First-principles data

## LaSb₃Te₆ (P2₁/m)
r2SCAN+rVV10 results
computed energy gap: 0.61 eV

## CdMgTe₂ (P4̄m2)
HSE06 hybrid DFT results
computed energy gap: 2.37 eV

## SnP₂Se₆ (R3)
HSE06 hybrid DFT results
computed energy gap: 1.35 eV

## Sn₃Ca₂O₈ (C2/m)
an optimally tuned hybrid with spin-orbit coupling results
computed energy gap: 5.32 eV

## Cd2As2O7 (C2/c)
HSE06 hybrid DFT results
computed energy gap: 3.73 eV

## Cs₂GeTe₄ (P2₁/c)
HSEsol results
computed energy gap: 1.94 eV

## InSrF₅ (C2/c)
DD-r2SCANH with spin-orbit coupling results
computed energy gap: 9.92 eV

## Ga₆Fe₆Y (Immm)
r2SCAN meta-GGA results
computed energy gap: 0.00 eV

## Cr₃AlMn₂S₈ (R3̄m)
HSE06 hybrid DFT results
computed energy gap: 2.32 eV

## Ga₂GeSe (I4̄2d)
HSE06 hybrid DFT results
computed energy gap: 1.20 eV

## BaZnOS (Cmcm)
HSE06 hybrid DFT results
computed energy gap: 3.41 eV
measured: band gap = 3.9 eV (powder, diffuse reflectance)

## half-Heusler PtTiGe (F4̄3m), start: r²SCAN
GW (G₀W₀@r2SCAN) results
computed energy gap: 1.19 eV

## Fe4Co5 (I4/mmm)
r2SCAN meta-GGA results
computed energy gap: 0.00 eV

## CaVSi2O6 (C2/c)
r2SCAN+U results
computed energy gap: 2.50 eV

## Mg₅Se₄S (I4̄)
HSE06 hybrid DFT results
computed energy gap: 3.75 eV

## Al₃FeSi₂ (Pbcn)
DFT (PBEsol) results
computed energy gap: 0.00 eV

## CaMgF4 (P2/c)
HSE06 hybrid DFT results
computed energy gap: 9.35 eV

## tetragonal AgTmTe₂
r2SCAN0 results
remark: 4f levels left out
computed energy gap: 2.26 eV

## K3Au3Bi2 (R-3m)
r2SCAN+rVV10 results
computed energy gap: 0.96 eV

## GaSrAsO (P6₃mc)
HSE06 hybrid DFT results
computed energy gap: 2.15 eV

## SnPtTe (P2₁3)
HSE06 hybrid DFT results
computed energy gap: 0.27 eV

## β-B₂O₃ (Cmc2₁)
HSE06 hybrid DFT results
computed energy gap: 10.64 eV
measured: B2O3 (amorphous): optical gap = 7.2 eV

## PbPr2Si2S8 (Cc)
GW (G₀W₀@HSE06) results
remark: 4f levels left out
computed energy gap: 3.87 eV

## GaHg₂AgS₄ (I4̄2m)
r2SCAN meta-GGA results
computed energy gap: 0.53 eV